Calculated properties

crystal, space group, system, functional, remark, result, measured
ordered W₀.₇₅Mo₀.₂₅Si₂, "C2/m, monoclinic", under 5 GPa, PET-OMat-S (machine-learned potential), -, mean atomic volume 13.3 Å³/atom, -
TaScBa₂O₆, "P4/mmm, tetragonal", -, DFT (PBEsol), -, mean atomic volume 13.9 Å³/atom, -
InAgTe₂, "R3̄m, rhombohedral", -, DFT (PBEsol), -, mean atomic volume 26.0 Å³/atom, InAgTe2 (I-42d): volume 33.02 Å³/atom (diffraction)
GaGeSbTe₄, "I4̄m2, tetragonal", -, DFT-LDA, -, formation enthalpy -0.02 eV/atom, -
MgZnO2, P-4m2, -1.5% biaxial strain in the (001) plane, DFT (r2SCAN), -, strain energy 1.824 meV atom⁻¹; average in-plane stress (tensile positive) -1.689 GPa, -
FeLuC₄, "I4/mmm, tetragonal", -, DFT (PBE), -, formation enthalpy 0.63 eV/atom, -
BiSbS₃, "R3m, rhombohedral", -, DFT (PBEsol), -, formation enthalpy 0.17 eV/atom, -
In2ScTiO6, I4/m, on the lattice of La2ScTiO6, DFT (PBE), -, average nearest-neighbor distance ⟨dNN⟩ 2.099 Å; average distance from the In site to its 8 nearest neighbors 2.626 Å, -
TaLi₇As₄, "C2/c, monoclinic", -, DFT-LDA, -, directionally averaged hole effective mass (harmonic mean) 0.958 m₀, -
V₂DyK₃O₈, "P3̄m1, trigonal", -, PBE+U, -, mean atomic volume 17.2 Å³/atom, "volume 16.38 Å³/atom (293 K, diffraction)"
SnGeSi2O8, C2, -, MACE-MPA-0 (machine-learned potential), -, compression modulus 18 GPa, -
MnP-type NiSi, Pnma, -0.8% biaxial strain in the (001) plane, DFT (PBEsol), -, distance from silicon to the furthest atom in its first coordination sphere 2.645 Å; lattice strain Δd/d0 of the (001) planes 0.818 %, -
Cu2SSe, P3m1, -, DFT (PBEsol), -, mean atomic volume 17.9 Å³/atom, -
AgZr2, Cmmm, -, PET-MAD-S 1.6 (machine-learned potential), -, ΔE relative to the I4/mmm configuration 149.7 meV atom⁻¹, -
FeCsAs₃O₉, "P6̄c2, hexagonal", -, PBE+U, -, net magnetization 0.30 μ_B/atom, -
ordered Hf₀.₂₅Zr₀.₅Ti₀.₂₅N, "Imm2, orthorhombic", -0.75% (001) biaxial strain, DFT (PBE), -, calculated bandgap 0.00 eV, -
Al₄Ni₃, "C2/m, monoclinic", -, DFT (PBE), -, density of electronic states g(E) within roughly 0.2 eV on either side of the Fermi level 0.494 states/eV per atom, -
NbCr6Ru6B8, P6/m, -, DFT (PBE), -, net magnetization 0.00 μ_B/atom, -
cubic perovskite SrNbO3, Pm-3m, -, DFT (PBEsol), doubtful, density of electronic states g(E) within roughly 0.2 eV on either side of the Fermi level 0.232 states/eV per atom, -
MoTi₄N₅, "P6̄m2, hexagonal", -, DFT (r2SCAN), -, density of electronic states g(E) within roughly 0.2 eV on either side of the Fermi level 0.713 states/eV per atom, -
ScF₃, "R3̄c, rhombohedral", lattice fixed to that of InF₃, DFT (PBE), -, frequency of the lowest Γ-point optical mode (negative values denote imaginary frequencies) 62.33 cm⁻¹; direction-averaged optical dielectric constant 2.275; long-wavelength index of refraction (isotropic average) 1.508; Δn (ne − no) 0.029, "unstrained ScF3 (Pm-3m): refractive index 1.401 (at 589 nm, only one index listed)"
ordered W₀.₅Mo₀.₅Se₂, "P3̄m1, trigonal", -, PBE+D3(BJ), -, formation enthalpy -0.62 eV/atom, -
Pd₂LaSi₃, "P6/mmm, hexagonal", -, PET-OMat-S (machine-learned potential), -, elastic constant C44 32.39 GPa; Poisson's ratio from the Hill-averaged bulk and shear moduli 0.350; vL (polycrystal) 4.765 km s⁻¹; aggregate shear-wave velocity VS 2.288 km s⁻¹; ΘD (elastic) 294.7 K, -
AlGaO₃, "Cm, monoclinic", -0.75% (100) biaxial strain, DFT (PBEsol), -, electron effective mass m* 0.32 m₀, -
SnCs₄S₄, "P4̄3m, cubic", -, DFT-LDA, doubtful, directionally averaged hole effective mass (harmonic mean) 1.714 m₀, -
Ni₄RhMnMg₂C₂, "I4/mmm, tetragonal", -, DFT (PBEsol), not the ground state, net magnetization 0.15 μ_B/atom, -
InKP₂S₇, "C2, monoclinic", -1.5% (010) biaxial strain, DFT (r2SCAN), -, "calculated direct gap Eg,dir 2.547 eV", -
ordered Ga₀.₅Al₀.₅P, "R3m, rhombohedral", -, DFT (PBE), -, a-axis lattice constant 3.893 Å; c 19.07 Å; density 3.157 g/cc; average nearest-neighbor distance ⟨dNN⟩ 2.382 Å, -
In₃BiSe₂Te₄, "Cm, monoclinic", -, r²SCAN+rVV10, doubtful, density of electronic states g(E) within roughly 0.2 eV on either side of the Fermi level 0.162 states/eV per atom, -
SrPbPBr, -, "sheet, on the lattice of SrPbPI", DFT (PBEsol), doubtful, E_vac − E_CBM 4.84 eV, -
LuRbTe2, I4/mcm, -, DFT (PBEsol), -, formation enthalpy -1.11 eV/atom, -
TiSiC₂, "R3m, rhombohedral", -0.8% [0001] uniaxial strain, DFT (PBEsol), -, frequency of the lowest Γ-point optical mode (negative values denote imaginary frequencies) 165.6 cm⁻¹, -